Computed values

wurtzite gallium(III) nitride by rVV10 (remark: without LO-TO splitting) → highest-frequency Γ mode without LO–TO splitting 646 cm-1; vs expt.: highest zone-centre phonon = 692 cm⁻¹ (300 K, inelastic x-ray scattering)
rock-salt sodium iodide by r2SCAN0 → highest Γ-point phonon frequency including LO-TO splitting 174 cm-1, zone-centre longitudinal optic mode frequency 174 cm-1; vs expt.: zone-centre LO phonon = 176 cm⁻¹ (NaCl type)
gold monoiodide (AuI) (P42/ncm) by MS2 → formation energy per atom 0.04 eV per atom; vs expt.: formation enthalpy = 0 eV/atom (298 K)
Er (P63/mmc) by PBE+D3 → average volume per atom 29.6 Å3/atom; vs expt.: volume = 30.50 Å³/atom (43 K, diffraction)
spinel zinc gallium oxide (Fd-3m) by B3LYP → highest Γ-point phonon frequency including LO-TO splitting 698 cm-1
GeTe4Zr (Cmc21) by HSEsol → cell parameter a 3.967 Å, lattice parameter b 16.170 Å, c lattice constant 10.923 Å; vs expt.: a = 3.979, b = 15.93, c = 10.996 Å (150 K, diffraction, on the paper's own axes)
EuGa2Se4 (Fddd), on the r2SCAN+rVV10 structure by CAM-B3LYP → computed smallest valence-to-conduction band separation at the same k-point 5.02 eV
Heusler AlNi2Zr by revPBE → cell parameter a 6.163 Å; vs expt.: a = 6.12 Å
rutile-type cobalt difluoride by PBE0 → bulk modulus 109 GPa; vs expt.: bulk modulus = 104 GPa (at room temperature, by x-ray diffraction under pressure)
L12 uranium trialuminide by DFT (PBE) → formation energy per atom -0.15 eV per atom; vs expt.: formation enthalpy = -25.2 kcal/mol
m-gallium(II) telluride by PBE0 → static εr 8.9; vs expt.: static permittivity = 10.6 (in the basal plane)
silver(I) iodide (AgI) (F-43m) by r2SCAN0 → static εr 6.0; vs expt.: static permittivity = 10 (sphalerite)